When F₃FeK (P4/mmm, #123) (at 1.5 gigapascals) is calculated with rSCAN, the magnetic moment is 0.00 μB/atom.
When Si₂Ti (Fm3̄m, #225) is calculated with DFT (PBE), the magnetic moment is 0.13 μB/atom.
We ran SCAN on ReTe₂ (P3̄m1, #164) and found that its magnetic moment is 0.42 μB/atom.
We ran DFT (PBEsol) on SrRuO3 (I4/mcm) (-2.4% biaxial strain in the (100) plane) and found that its magnetic moment is 0.31 μB/atom. In the lab, unstrained SrRuO3 (GdFeO3-type orthorhombic perovskite, Pnma) shows a saturation moment per atom of 0.32 μB (approximate).
We ran DFT (PBE) on CrO₈V₃ (C2/m, #12) (ε_biax = +3% in the (100) plane) and found that its magnetic moment is 0.42 μB/atom.
We ran LAK on CuNi (R3̄m, #166) (at the lattice parameters of PtCu) and found that its magnetic moment is 0.51 μB/atom.
When a sheet of Cl₃Mo (isotropic in-plane strain of +1.2%) is calculated with DFT (PBE), the magnetic moment is 0.25 μB/atom.
When Co (Im3̄m, #229) is calculated with DFT (r2SCAN), the magnetic moment is 1.96 μB/atom. Experiment gives it a saturation moment per atom of 1.41 μB (bcc).
We ran DFT (LDA) on Fe3Al (Fm-3m) (at 10 GPa) and found that its magnetic moment is 1.42 μB/atom. As measured, Fe3Al (Fm-3m) at ambient pressure has a saturation moment per atom of 1.3 μB.
We ran DFT (r2SCAN) on Ba₅Mn₄MoO₁₅ (Cmmm, #65) and found that its magnetic moment is 0.56 μB/atom.
We ran DFT (PBE) on B₃CFe₁₆Y₄ (P6̄m2, #187) and found that its magnetic moment is 1.25 μB/atom.
When YMn3Nb3Ge6 (P6mm) (+1.6% biaxial strain in the (0001) plane, other dimensions held) is calculated with optB86b-vdW, the magnetic moment is 0.46 μB/atom.
When Nb2TiCrN4 (P2/m) (on the lattice of Hf2TiCrN4) is calculated with DFT (PBEsol), the magnetic moment is 0.00 μB/atom.
When CrSb2 (Pnn2) (-3.6% uniaxial strain along [010]) is calculated with DFT (PBEsol), the magnetic moment is 0.00 μB/atom. In experiments on unstrained CrSb2 (I4/mcm), the saturation moment per atom is 0.4 μB (saturation moment).
We ran PBE+U on CoF₆LiV (P321, #150) and found that its magnetic moment is 0.11 μB/atom.
When Ag₈O₆V (P6₃cm, #185) is calculated with PBE+U, the magnetic moment is 0.00 μB/atom.
We ran DFT (PBE) on Ge₃Ti₂V₃ (P6₃/mcm, #193) and found that its magnetic moment is 0.33 μB/atom.
We ran DFT (PBE) on CCrMn₂Si (I4/mcm, #140) and found that its magnetic moment is 0.30 μB/atom.
When Al₄CoNi₂Ru (R3̄m, #166) (ε_biax = -1.6% in the (0001) plane) is calculated with revPBE, the magnetic moment is 0.14 μB/atom.
We ran DFT (PBEsol) on CrVCN (P4/mmm) (on the lattice of CrTiCN) and found that its magnetic moment is 0.30 μB/atom.
When Ni₂Pt (I4/mmm, #139) (-0.8% [110] uniaxial strain) is calculated with DFT (PBE), the magnetic moment is 0.55 μB/atom.
We ran DFT (PBE) on MoNbTi2O8 (C2/m) (-3% biaxial strain in the (010) plane, other dimensions held) and found that its magnetic moment is 0.15 μB/atom.
We ran DFT (PBEsol) on siderite (CFeO₃) (ferromagnetic (0001) planes stacked antiferromagnetically) and found that its magnetic moment is 0.00 μB/atom.
When B₄MnTa (R3m, #160) (ε_biax = +1% in the (0001) plane) is calculated with DFT (PBEsol), the magnetic moment is 0.22 μB/atom.
We ran DFT (PBE) on MnS (I4̄m2, #119) (ε_biax = +1% in the (001) plane) and found that its magnetic moment is 0.00 μB/atom.
When Al₇Bi₄CoO₁₈ (P2, #3) is calculated with DFT (r2SCAN), the magnetic moment is 0.00 μB/atom.
When AlB₂Fe₂ (Cmmm, #65) is calculated with LDA (VWN), the magnetic moment is 0.45 μB/atom. When it is measured, the saturation moment per atom is 0.5 μB (orthorhombic AlFe2B2 type, powder, SQUID magnetometry).
We ran revPBE on O₇Ru₂Y₂ pyrochlore and found that its magnetic moment is 0.07 μB/atom.
We ran DFT (PBEsol) on Al₂Co₃Pt₃ (Fmmm, #69) and found that its magnetic moment is 0.60 μB/atom.
When AgAl₂Mn (P4/mmm, #123) (at the lattice parameters of MnNiAl₂) is calculated with PW91, the magnetic moment is 0.30 μB/atom.
We ran DFT (PBEsol) on Co₃Pd₂RuSi₃ (Amm2, #38) (+2.25% shear, axes [001] and [100]) and found that its magnetic moment is 0.23 μB/atom.
When B₂Co₂FeNi (Cm, #8) (ε_biax = +2% in the (001) plane) is calculated with DFT (PBE), the magnetic moment is 0.76 μB/atom.